DFT results

Task: estimate the rev-vdW-DF2 result for ordered W$_{0.5}$Mo$_{0.5}$Te$_2$ in P$\bar{6}$m2.
Answer: G$_H$ 32.03 GPa, E$_{Hill}$ 75.93 GPa, elastic constant C$_{11}$ 129.6 GPa, elastic constant C$_{12}$ 28.64 GPa and elastic constant C$_{13}$ 11.83 GPa

Task: estimate the DFT (PBE) result for hexagonal gallium(III) phosphide.
Answer: calculated VBM–CBM gap 1.3 eV
In the lab, GaP (P63mc) shows a band gap of 2.19 eV (nanostructure, film, 10 K, photoluminescence excitation).

Q: What does PBE+D3(BJ) give for Ti$_2$VSnSe$_8$ in P$\bar{3}$m1?
A: The net spin moment is 0.1 μB per atom.

Task: estimate the r2SCAN meta-GGA result for a sheet of TiSSe (+2.4% uniaxial strain in its plane, at right angles to a shortest lattice vector).
Answer: workfunction 5.6 eV

Q: What does DFT (PBEsol) give for rhombohedral La2CdMoO6 in R-3, no. 148 (-2% biaxial strain parallel to (0001))?
A: The a-axis length is 5.800 angstrom, the lattice constant c is 13.83 angstrom, the density ρ is 7.198 g/cm³, the avg. NN distance r$_{NN}$ is 2.087 angstrom, the shortest La–neighbor distance in the first coordination shell is 2.317 angstrom and the longest La bond length in the first coordination shell is 2.317 angstrom.

Task: estimate the DFT (PBEsol) result for PbHgSeTe in R3m.
Answer: formation energy per atom -0.2 eV per atom

Task: estimate the DFT (PBE) result for platinum silicide in Pm$\bar{3}$m.
Answer: cell volume per atom 15 A^3/atom
Measurements on PtSi (Pnma) find a volume of 14.95 Å³/atom (diffraction).

Task: estimate the r2SCAN meta-GGA result for cadmium(II) sulfide in P6$_3$/mmc (at 3 GPa) (remark: doubtful: it includes the strain energy of another functional's geometry).
Answer: relative enthalpy (H − H$_{wurtzite}$) 49.44 meV atom⁻¹

Q: What does r2SCAN meta-GGA give for Pb$_2$SnTiO$_6$ in Pm?
A: The directionally averaged hole effective mass (harmonic mean) is 0.640 m₀.

Task: estimate the r2SCAN meta-GGA result for Sc$_2$YInO$_6$ in R3 (+1.5% biaxial strain in the (0001) plane) (remark: doubtful).
Answer: directionally averaged hole effective mass (harmonic mean) 1.657 m₀

Task: estimate the DFT (PBEsol) result for Sc$_2$InY$_2$N$_5$ in R$\bar{3}$m.
Answer: cell volume per atom 13 A^3/atom

Task: estimate the AM05 result for cobalt in I4/mmm.
Answer: mean density of states in a window of roughly ±0.2 eV centred on E$_F$ 1.347 states/eV per atom, mean carrier speed at the Fermi energy 3.366 10⁵ m/s, spin polarization ratio near the Fermi energy -78.83 % and maximum spin magnetic moment on a single atom 1.795 μ_B
Experimentally, Co (phase not stated) has an ordered moment of 1.71 μB (for Co, net of 3d and 4s parts, neutron diffraction).

Q: What does DFT (PBE) give for ordered Al$_{0.5}$Ga$_{0.5}$P in P3m1 (-1% biaxial strain in the (0001) plane)?
A: The electron effective mass is 0.29 m₀.

Q: What does PET-MAD-S 1.6 (machine-learned potential) give for Ba2SiN2Cl2 in C2/m (at 2 GPa)?
A: The cell volume per atom is 25 A^3/atom.

Task: estimate the r2SCAN meta-GGA result for tetragonal lanthanum vanadate in I4$_1$/amd (+3% biaxial strain in the (100) plane).
Answer: calculated minimum direct band gap 3.359 eV

Q: What does HSE06@PBE give for SnSi$_2$O$_6$ in C2 (at 1.5 GPa)?
A: The calculated VBM–CBM gap is 5.3 eV.

Q: What does MACE-MPA-0 (machine-learned potential) give for BeMg$_2$S$_2$Se in P3m1?
A: The G$_H$ is 14.84 GPa, the E$_{Hill}$ is 40.84 GPa, the elastic constant C$_{11}$ is 74.46 GPa, the elastic constant C$_{12}$ is 44.89 GPa, the elastic constant C$_{13}$ is 36.78 GPa and the elastic constant C$_{33}$ is 115.8 GPa.

Task: estimate the DFT (PBEsol) result for Au in Fm-3m.
Answer: cell volume per atom 17 A^3/atom
In experiments on it, the volume is 16.88 Å³/atom (293 K, diffraction).

Q: What does DFT (PBE) give for Hf$_3$CoPd$_2$Si$_3$ in P2$_1$/m?
A: The formation energy per atom is -0.9 eV per atom.

Task: estimate the GW (G0W0 from PBE) result for Ga$_4$Al$_2$P$_3$Sb$_3$ in P$\bar{4}$m2 (+2.4% uniaxial strain along [110]).
Answer: calculated minimum direct band gap 0.747 eV

Q: What does PBE+U give for manganese(II) selenide in I$\bar{4}$m2?
A: The bulk modulus B is 46 GPa.

Task: estimate the DFT-LDA result for Pt7NiGe2Si6 in Pm (+0.8% uniaxial strain along [100]).
Answer: mean density of states in a window of roughly ±0.4 eV centred on E$_F$ 0.266 states/eV per atom, elastic strain energy 0.631 meV atom⁻¹ and tension-positive uniaxial stress 1.639 GPa

Q: What does HSE06@PBE give for In$_2$AlSb$_3$ in Imm2?
A: The calculated VBM–CBM gap is 0.9 eV.

Q: What does DFT-LDA give for a sheet of MoVTe$_4$?
A: The workfunction is 5.1 eV.

Task: estimate the r2SCAN meta-GGA result for SrAl$_2$ZrO$_6$ in P4/mmm (at 6 GPa).
Answer: volumetric change -2.622 %

Task: estimate the DFT (PBEsol) result for Mg4TiN4 in P-43m (on the lattice of Mg4ZrN4).
Answer: lowest optical-branch frequency at the BZ center (negative for an imaginary mode) 167.2 cm-1

Task: estimate the DFT (PBEsol) result for RuAl$_2$Co in Fm$\bar{3}$m (remark: doubtful).
Answer: mean density of states in a window of roughly ±0.2 eV centred on E$_F$ 0.503 states/eV per atom

Task: estimate the PBE+D3(BJ) result for BiNbSe$_4$ in P$\bar{6}$m2 (-2.4% biaxial strain in the (0001) plane).
Answer: a-axis length 3.480 angstrom, lattice constant c 13.32 angstrom, density ρ 7.340 g/cm³, avg. NN distance r$_{NN}$ 2.747 angstrom, shortest Se–neighbor distance in the first coordination shell 2.607 angstrom and longest Se bond length in the first coordination shell 2.886 angstrom

Q: What does DFT-LDA give for AlB2-type titanium diboride in P6/mmm?
A: The cell volume per atom is 8 A^3/atom.
In the lab, it shows a volume of 8.55 Å³/atom (diffraction).

Q: What does PBEsol0 give for La$_3$NaAu$_2$O$_6$ in C2/m?
A: The calculated VBM–CBM gap is 4.7 eV.

Task: estimate the PET-MAD-S 1.6 (machine-learned potential) result for TaNb$_2$P$_3$ in P3m1.
Answer: formation energy per atom -0.2 eV per atom

Q: What does AM05 give for SnZn$_3$O$_4$ in P3m1?
A: The cell volume per atom is 13 A^3/atom.